How well do first-principles methods describe C10H20N6NiO8S2 (P-1)?

Volume. Calculations give 8.83 Å³/atom with r²SCAN+rVV10, 9.094 Å³/atom with rVV10 and 10.1 Å³/atom with MACE-MPA-0+D3(BJ) (machine-learned potential). In the lab it is 9.36 Å³/atom (293 K, diffraction).